Simulation summary

ZrCoBi in F-43m, -1.5% uniaxial strain along [110]; DFT (PBEsol) (remark: without LO-TO splitting); highest zone-center phonon frequency: 230 cm-1
TiO2 in P3221; PET-OMAD-S (machine-learned potential) (remark: without LO-TO splitting); highest zone-center phonon frequency: 967 cm-1; vs observed: TiO2 (rutile, P42/mnm): highest zone-centre phonon = 826 cm⁻¹ (Raman)
ordered In0.5Al0.5Sb in I-42d, +3% equibiaxial strain in (001); PBE+D4 (remark: without LO-TO splitting); highest zone-center phonon frequency: 296 cm-1
Nb7Zr in P2/m; GFN1-xTB (tight binding) (remark: doubtful: it relaxed to a cell whose proportions differ from the given one's by over 8%; without LO-TO splitting); highest zone-center phonon frequency: 239 cm-1
epsilon-FeSi in P213; DFT (PBE) (remark: without LO-TO splitting); highest zone-center phonon frequency: 466 cm-1; vs observed: highest zone-centre phonon = 454 cm⁻¹ (cubic B20, single crystal, 4 K, far-infrared reflectivity)
ordered Mg0.5Zn0.5O in P4/mmm, under biaxial strain of +3% in the (001) plane, other dimensions fixed; rigid-ion Morse (force field) (remark: without LO-TO splitting); highest zone-center phonon frequency: 628 cm-1
Ga2InYN4 in Cm; PET-OMAD-S (machine-learned potential) (remark: without LO-TO splitting); highest zone-center phonon frequency: 613 cm-1
TiSiO4 in Cmmm; DFT (PBE) (remark: without LO-TO splitting); highest zone-center phonon frequency: 829 cm-1
C15 ScAl2 in Fd-3m, at 10 GPa; DFT (PBEsol) (remark: without LO-TO splitting); highest zone-center phonon frequency: 544 cm-1
TaVN2 in P-6; PET-OMAD-S (machine-learned potential) (remark: without LO-TO splitting); highest zone-center phonon frequency: 733 cm-1
ordered CdS0.25Se0.5Te0.25 in Cm; PET-OMAD-S (machine-learned potential) (remark: without LO-TO splitting); highest zone-center phonon frequency: 264 cm-1
ordered Sc0.25Al0.75N in Pmm2; r2SCAN meta-GGA (remark: without LO-TO splitting); highest zone-center phonon frequency: 762 cm-1
LiBSe2 in P3m1; DFT (PBE) (remark: without LO-TO splitting); highest zone-center phonon frequency: 757 cm-1
Lu3InGaN5 in R3m; SevenNet-l3i5 (machine-learned potential) (remark: without LO-TO splitting); highest zone-center phonon frequency: 605 cm-1
NbScSr2O6 in P4/mmm; SevenNet-l3i5+D3(BJ) (machine-learned potential) (remark: without LO-TO splitting); highest zone-center phonon frequency: 777 cm-1
2H-Si0.5Ge0.5, [1-100] axis strained by -2.25%, remaining dimensions unchanged; DFT-LDA (remark: without LO-TO splitting); highest zone-center phonon frequency: 424 cm-1; vs observed: Si0.5Ge0.5 (diamond-type random alloy, Fd-3m): highest zone-centre phonon = 490 cm⁻¹ (film, 300 K, Raman scattering)
TlSr in Pm-3m; DFT (PBE) (remark: without LO-TO splitting); highest zone-center phonon frequency: 85 cm-1
AlAg in P-6m2, [0001] axis strained by +2.4%, remaining dimensions unchanged; DFT (PBE) (remark: without LO-TO splitting); highest zone-center phonon frequency: 227 cm-1
tetrataenite (FeNi), [001] axis strained uniaxially by +2%; EAM (force field) (remark: without LO-TO splitting); highest zone-center phonon frequency: 289 cm-1
ordered Mo0.5W0.5Te2, two-dimensional crystal, biaxially strained in plane by +0.75%; PET-MAD-S 1.6 (machine-learned potential) (remark: without LO-TO splitting); highest zone-center phonon frequency: 274 cm-1
Al3Co in Pm-3m, [111] axis strained uniaxially by -2.4%; EAM (force field) (remark: without LO-TO splitting); highest zone-center phonon frequency: 396 cm-1
Ag3CuO2 in R-3m; MACE-MPA-0 (machine-learned potential) (remark: without LO-TO splitting); highest zone-center phonon frequency: 581 cm-1
ordered Hf0.5Zr0.5SnO4 in Cmm2; MACE-MPA-0+D3(BJ) (machine-learned potential) (remark: without LO-TO splitting); highest zone-center phonon frequency: 752 cm-1
MgSnN2 in P3m1; DFT (PBE) (remark: without LO-TO splitting); highest zone-center phonon frequency: 639 cm-1